Simulation summary

With r2SCAN, we obtain for BaInGeH (P3m1) a shear elastic modulus of 32.7 GPa and an E-modulus of 78 GPa. With r2SCAN, we obtain for Ba2LaSc2NbO9 (P321) (no spin) a formation energy of -3.5 eV/atom. Calculations on cobalt iodide (CoI6) (P42/n) with r2SCAN+U yield a ρ of 3.32 g/cm³. Calculations on zirconium nickel antimonide (Zr3Ni3Sb4) (I-43d) with HSE06 yield a computed minimum vertical gap between the valence and conduction bands of 0.88 eV. Calculations on YbPd2Al3 (P6/mmm) with PBE yield an average volume per atom of 18 Å³ per atom. Experiment gives it a volume of 17.47 Å³/atom (300 K, diffraction). With a fit to the RPA's screening (on r2SCAN's bands), we obtain for antifluorite Mg2Si an inverse range of the dielectric screening of 1.13 Å⁻¹. With r2SCAN, we obtain for iron silver oxide (FeAg7O2) (R-3m) a ρ of 9.13 g/cm³, an energy relative to the most stable decomposition products of 18 meV per atom, a crystal binding energy relative to isolated atoms of 3.47 eV/atom and a density of states at the Fermi energy of 0.24 per eV per atom. With HSE06, we obtain for K2ThP2 (P-3m1) a computed Eg of 1.7 eV. Calculations on intermetallic Lu5IrPb2 (Cmcm) with r2SCAN yield an average volume per atom of 25 Å³ per atom. Calculations on Li2CoOSe (I4/mmm) with r2SCAN yield an average volume per atom of 12 Å³ per atom. Calculations on lanthanum iridium boride (LaIr3B2) (P6/mmm) with r2SCAN yield a formation energy of -0.7 eV/atom. With r2SCAN, we obtain for potassium lanthanum copper arsenide (KLa2Cu2As3) (P63/mmc) an average volume per atom of 25 Å³ per atom. With PBEsol+DMFT at 600 K with a fixed double counting, paramagnetic, we obtain for intermetallic MnFeBe4 (F-43m) (double counting: fixed, kelvin: 600) a band gap of the paramagnetic state from DMFT of 0.0 eV, a max. long-lived local moment mz (DMFT, PM phase) of 1.9 μB and a maximum root-mean-square z component of the instantaneous local moment in DMFT of 2.55 μB. With r2SCAN+rVV10, we obtain for Na4Be3Si3As2 (Pmm2) a shear elastic modulus of 36 GPa and an E-modulus of 86 GPa. With r2SCAN, we obtain for LiTi2V2O6 (C2) (element: Li) an average binding energy Eb of Li in the voids of the host lattice of 1.20 eV/atom, an average open-circuit voltage (OCV) for Li insertion of 1.20 V, a volumetric strain ΔV/V0 due to filling with Li of 2.0 %, an energy of the Li-filled structure relative to competing phases of 18 meV per atom and a max. Li insertion strain (fully filled) of 3.0 %. Calculations on TlC6F (P3m1) with HSE06 yield a computed minimum vertical gap between the valence and conduction bands of 0.21 eV.